First-principles data

crystal & symmetry & system & theory & remark & computed band gap E$_g$ [eV] & expt. \\
\hline
monoclinic Ta$_2$O$_5$ (tantalum(V) oxide) & C2/m, monoclinic & +2.4% uniaxial strain along [001] & GW (G0W0 from HSE06) & - & 5.61 & unstrained Ta2O5 (phase not stated): band gap = 4.0 eV (approximate) \\
Mn2CrPd6 & Fmmm & - & PBEsol+DMFT & - & 0.00 & - \\
CdPb4Se3Te2 & Cm & - & HISS & - & 1.09 & - \\
Sc2RePt3Si4 & P-4m2 & - & DFT-HSE06 & - & 0.00 & - \\
CaCdOS & P63mc & - & MN12-SX & - & 2.72 & - \\
tetragonal Li$_2$MoS$_4$ & I$\bar{4}$2m, tetragonal & - & r2SCAN+rVV10 & - & 1.55 & - \\
tetragonal Ta$_3$Ni$_4$ & I4/mmm, tetragonal & -1% uniaxial strain along [100] & DFT-r2SCAN & - & 0.00 & - \\
tetragonal Zr$_3$Ni$_4$Sb$_2$As$_2$ & I$\bar{4}$2m, tetragonal & - & mBEEF & - & 0.58 & - \\
monoclinic MgSiO$_3$ (magnesium metasilicate) & P2$_1$/c, monoclinic & - & EV93 & - & 5.53 & MgSiO3 (enstatite, Pbca): band gap = 8.8 eV (300 K, normal-incidence specular reflectance) \\
monoclinic La$_2$In$_2$SeS$_5$ & Cm, monoclinic & - & HSE06+D3 & - & 1.23 & - \\
tetragonal GaTaO$_4$ (gallium tantalate) & P$\bar{4}$2$_1$m, tetragonal & - & DFT-PBEsol & - & 2.35 & GaTaO4 (P2/c): band gap = 4.61 eV (powder, diffuse reflectance) \\
tetragonal YScRh$_2$Te$_2$ & P$\bar{4}$m2, tetragonal & - & DFT-r2SCAN & - & 0.69 & - \\
hexagonal Zn$_4$AlGaO$_7$ & P6$_3$/mmc, hexagonal & +3% biaxial strain in the (0001) plane, other dimensions held & LC-ωPBE & - & 8.54 & - \\
orthorhombic USSe & Pnma, orthorhombic & +1.5% uniaxial strain along [100] & DFT-HSE06 & doubtful & 0.22 & - \\
monoclinic MgHg$_2$S$_3$ & Cc, monoclinic & -2.4% uniaxial strain along [010] & CAM-B3LYP & - & 4.18 & - \\
rhombohedral CaPt$_4$In$_2$Sn & R$\bar{3}$m, rhombohedral & - & optB88-vdW & - & 0.00 & - \\
monoclinic CaPb$_2$Te$_3$ & C2/m, monoclinic & - & MN12-SX & - & 2.06 & - \\
monoclinic C$_{14}$H$_{14}$Cl$_2$N$_2$O$_4$Pt & C2/c, monoclinic & - & optB88-vdW & - & 2.01 & - \\
orthorhombic Hf$_3$B$_4$ & Immm, orthorhombic & at 5 GPa & HSEsol & - & 0.00 & - \\
Hf2TiSe6 & R-3 & on the lattice of Hf2ZrSe6 & r2SCAN+D3(BJ) & - & 0.49 & - \\
cubic HfS$_2$ (hafnium disulphide) & Pa$\bar{3}$, cubic & - & TASK & - & 1.19 & HfS2 (C6): band gap = 1.96 eV (indirect) \\
monoclinic Ag$_5$Sn$_3$ & C2/m, monoclinic & - & HSE03 & - & 0.00 & - \\
monoclinic C$_6$H$_{10}$Te$_6$ & C2, monoclinic & at 6 GPa & TASK & - & 0.00 & - \\
orthorhombic Mg$_4$NiRhPd$_2$Sb$_4$ & I222, orthorhombic & - & DFT-HSE06 & - & 0.00 & - \\
cubic niobium(IV) carbide & - & +1.6% biaxial strain in the (110) plane, other dimensions held & WC & - & 0.00 & unstrained NbC (NaCl type, Fm-3m): band gap = 0 eV (a metal, no gap) \\
monoclinic Mg$_2$TaN$_3$ & C2/c, monoclinic & -0.75% uniaxial strain along [010] & mBEEF & - & 1.96 & - \\
hexagonal Ni$_3$Co & P6$_3$/mmc, hexagonal & +2.4% biaxial strain in the (0001) plane & HISS & - & 0.00 & - \\
tetragonal Ca$_2$Cu$_5$Al$_2$ & P4/mmm, tetragonal & - & DFT-r2SCAN & - & 0.00 & - \\
SbGa3P2As2 & R3m & - & LAK & - & 0.00 & - \\
monoclinic Ca$_2$LaInS$_4$ & P2/m, monoclinic & - & r2SCAN+rVV10 & doubtful: the gap is so narrow that the bands may be crossed or inverted & 0.04 & - \\
trigonal HfCo$_2$P$_2$ & P$\bar{3}$m1, trigonal & - & DFT (LDA) & - & 0.00 & - \\
FePt4Zn & P4/mmm & -4.5% biaxial strain in the (001) plane & DFT-PBEsol & - & 0.00 & - \\